the tantalum gallium carbide Ta<sub>5</sub>Ga<sub>2</sub>C<sub>3</sub> (R-3m) was studied in r2SCAN meta-GGA, where its theoretical energy gap equals 0.00 eV.

the molybdenum oxide Mo<sub>4</sub>O<sub>11</sub> (Pmc2<sub>1</sub>) was studied in r2SCAN+U, where its mass per unit volume equals 3.99 g/cm³ and its energy above the lowest-energy combination of other phases equals 9 meV atom⁻¹.

Within r2SCAN+rVV10, the scandium iron silicide ScFeSi (Pnma) (treated as non-magnetic) is found to have a heat of formation of -0.53 eV atom⁻¹.

Within RPBE, ordered FeGa<sub>0.5</sub>Al<sub>0.5</sub>(011) surface (Pmmm) is found to have a RPBE ΔE<sub>ads</sub>(*H) of -0.29 eV, a RPBE E<sub>ad</sub>(OH) of -0.45 eV and an E<sub>ads</sub>(H) − E<sub>ads</sub>(OH) (RPBE) of 0.16 eV.

Ag<sub>2</sub>CdSiTe<sub>2</sub>Se<sub>2</sub> (C2) was studied in HSE06 hybrid DFT, where its theoretical direct band gap equals 1.59 eV and its theoretical fundamental gap including spin–orbit effects equals 1.43 eV.

Within r2SCAN (on a learned potential's structures, which DFT didn't relax again where its forces were small, with any size correction from that potential's own relaxations), lutetium orthoaluminate (Pnma) is found to have a 3D O vacancy migration barrier of 0.74 eV.

the scandium nickel boride ScNiB<sub>4</sub> (Pbam) was studied in r2SCAN meta-GGA, where its K<sub>0</sub> equals 220 GPa.

PrCoSbH (P4/nmm) was studied in r2SCAN meta-GGA, where its mass per unit volume equals 7.66 g/cm³, its energy above the lowest-energy combination of other phases equals 118 meV atom⁻¹ and its N(E<sub>F</sub>) equals 0.34 per eV per atom.

TmBiO3 (R3c) was studied in DD-RSH-CAM (remark: 4f levels left out), where its theoretical energy gap equals 5.02 eV.

the strontium protactinium fluoride Sr<sub>2</sub>PaF<sub>11</sub> (Ibam) was studied in HSE06 hybrid DFT, where its theoretical energy gap equals 3.85 eV.

Within r2SCAN meta-GGA, a neutral Al vacancy in intermetallic EuPd<sub>2</sub>Al (Pnma) is found to have a M<sub>tot</sub>(with vacancy) − M<sub>tot</sub>(pristine) of -0.14 Bohr magnetons.

Within r2SCAN meta-GGA, the (10-12) facet of yttrium niobium nitride YNbN<sub>2</sub> (P6<sub>3</sub>/mmc) is found to have a surface energy per unit area of 1.93 J m⁻².

Experiment gives InTe (I4/mcm) a bulk modulus of 28.7 GPa (high-pressure diffraction). Within r2SCAN+rVV10, InTe (P63/mmc) is found to have a K<sub>0</sub> of 23 GPa.

The (010) facet of magnesium cadmium telluride Mg<sub>2</sub>CdTe<sub>3</sub> (Cc) was studied in r2SCAN+rVV10, where its surface energy per unit area equals 0.42 J m⁻².

the strontium calcium hafnium oxide Sr<sub>3</sub>CaHf<sub>4</sub>O<sub>12</sub> (Pm) was studied in HSE06 hybrid DFT, where its magnetic moment equals 0.00 μB/atom.

spinel MnRh<sub>2</sub>O<sub>4</sub> was studied in HSE06 hybrid DFT, where its theoretical energy gap equals 2.76 eV.